Computed values

At the r2SCAN+SOC level, Cu<sub>4</sub>PdY in R3m, #160 shows a formation energy of -0.3 eV per atom.
At the PBEsol level, Mg<sub>2</sub>OS in Pmmn, #59 (at 6 GPa) shows a lowest optical phonon at the zone centre (negative if imaginary) of 124.8 cm⁻¹, a mean lattice thermal conductivity at 300 K of 12.88 W/(m K) and a mean lattice thermal conductivity at 300 K with a single isotope of each element of 13.42 W/(m K).
At the PBEsol+D3 level, AlSb in P6<sub>3</sub>/mmc, #194 shows a volume of 23 Å³ per atom. As measured, AlSb (F-43m) has a volume of 28.86 Å³/atom (diffraction).
According to SOGGA, In<sub>2</sub>O<sub>7</sub>Si<sub>2</sub> in C2/m, #12 (+2% strain applied along the [001] axis) has an energy relative to the unstrained cell of 2.049 meV/atom and a uniaxial stress, positive in tension of 2.925 GPa.
According to r²SCAN, Ge<sub>2</sub>Ru in C2/m, #12 (+0.5% strain applied along the [100] axis) has a density of states within about 0.2 eV of the Fermi level of 0.173 states/eV per atom, an energy relative to the unstrained cell of 0.305 meV/atom and a uniaxial stress, positive in tension of 1.445 GPa.
According to PBEsol+U, Fr2MoAgI6 in Fm-3m has a net magnetic moment of 0.3 μB per atom.
At the CHGNet 0.3.0 (machine-learned potential) level, Si<sub>3</sub>Sn in I4/mmm, #139 shows a volume of 19 Å³ per atom.
According to HSE06, HfO<sub>4</sub>Zn<sub>2</sub> in C2/m, #12 (biaxially strained by +0.5% in the (010) plane) has a calculated band gap of 4.5 eV.
According to PBEsol, H<sub>3</sub>Na<sub>2</sub>Rb in Immm, #71 (remark: doubtful) has a mean electron effective mass of 0.65 electron masses.
According to MS2, BaPtS<sub>6</sub> in P-1, #2 (remark: doubtful) has a hole mass (harmonic mean over directions) of 1.288 m_e.
At the PET-OMat-S+D3(BJ) (machine-learned potential) level, AlGaSe<sub>2</sub> in Cm, #8 (remark: without LO-TO splitting) shows a highest zone-center phonon frequency of 405 cm⁻¹.
At the PET-OMat-S (machine-learned potential) level, CoPd<sub>3</sub> in I4/mmm, #139 shows a formation energy of 0.0 eV per atom.
At the PBEsol level, AgYZn<sub>4</sub> in F-43m, #216 shows a density of states within about 0.2 eV of the Fermi level of 0.531 states/eV per atom, a Drude plasma energy (mean over directions) of 5.274 eV and a resistivity times mean free path, ρλ (mean over directions) of 10.96 10⁻¹⁶ Ω m².
At the r²SCAN level, AsBi<sub>2</sub>Na<sub>3</sub>Sr<sub>3</sub>Zn<sub>3</sub> in Imm2, #44 shows a calculated band gap of 0.4 eV.
According to LDA, Zn3GaAlO6 in R3m has a formation energy of -2.1 eV per atom.
According to DD-r2SCANH, AgScGeS4 in I-4 (on the lattice of AgAlGeS4) has a calculated smallest direct gap of 3.189 eV.
At the PBEsol level, wolframite-type O<sub>4</sub>ScTa in P2/c, #13 (-1% strain applied along the [010] axis) shows an energy relative to the unstrained cell of 0.599 meV/atom and a uniaxial stress, positive in tension of -1.660 GPa.
According to PET-OMAD-S (machine-learned potential), ScMoSnN in P-3m1 has a shear modulus (Hill average) of 60.49 GPa, a Young's modulus (Hill average) of 157.3 GPa, an elastic constant C11 of 196.4 GPa, an elastic constant C12 of 104.5 GPa, an elastic constant C13 of 90.08 GPa and an elastic constant C33 of 222.4 GPa.
According to PBEsol, FeNi<sub>7</sub> in Fm-3m, #225 has a lowest optical phonon at the zone centre (negative if imaginary) of 144.8 cm⁻¹.
According to WC, Al<sub>7</sub>MgSr<sub>2</sub> in P-4m2, #115 (remark: doubtful) has a density of states within about 0.2 eV of the Fermi level of 0.267 states/eV per atom.
At the r²SCAN level, Cu4Sn in I4/m (-0.8% biaxial strain in the (001) plane) shows a density of states within about 0.2 eV of the Fermi level of 0.247 states/eV per atom, an energy relative to the unstrained cell of 0.537 meV/atom and a mean in-plane stress, positive in tension of -1.048 GPa.
At the HSE06 level, GeS<sub>2</sub> in P3<sub>1</sub>21, #152 shows a calculated smallest direct gap of 3.080 eV.
At the HSE06 level, Cd<sub>2</sub>InKS<sub>2</sub>Se<sub>2</sub> in Fmm2, #42 shows a calculated band gap of 1.9 eV.
According to LDA, Ag<sub>2</sub>MgS<sub>4</sub>Si in I-4, #82 has a hole mass (harmonic mean over directions) of 1.081 m_e.
At the DD-RSH-CAM level, BaNb<sub>2</sub>O<sub>6</sub> in C2/m, #12 shows a calculated band gap of 6.5 eV. In experiments on BaNb2O6 (C2221), the band gap is 3.84 eV (powder, diffuse reflectance).
At the PBEsol level, TlInZnSiTe4 in I222 (remark: without LO-TO splitting) shows a highest zone-center phonon frequency of 331 cm⁻¹.
At the PET-MAD-S 1.6 (machine-learned potential) level, Al4NP2As in Pmm2 shows a volume of 18 Å³ per atom.
According to PET-OMat-S (machine-learned potential), RbScTe<sub>2</sub> in R-3m, #166 (+0.5% strain applied along the [1-100] axis) has a volume of 35 Å³ per atom.
At the PBEsol level, SrSiAsP in I212121 shows a formation energy of -0.7 eV per atom.
According to PBEsol, AgAl<sub>2</sub>BaGe in I4mm, #107 has a volume of 22 Å³ per atom.
According to HSE06, OSc<sub>3</sub>Ta in Pm-3m, #221 has a density of states within about 0.2 eV of the Fermi level of 1.110 states/eV per atom.
At the r²SCAN level, SrFeCoSi2 in I-4m2 (+2.25% biaxial strain in the (001) plane) shows a density of states within about 0.2 eV of the Fermi level of 0.522 states/eV per atom, an energy relative to the unstrained cell of 12.69 meV/atom and a mean in-plane stress, positive in tension of 5.394 GPa.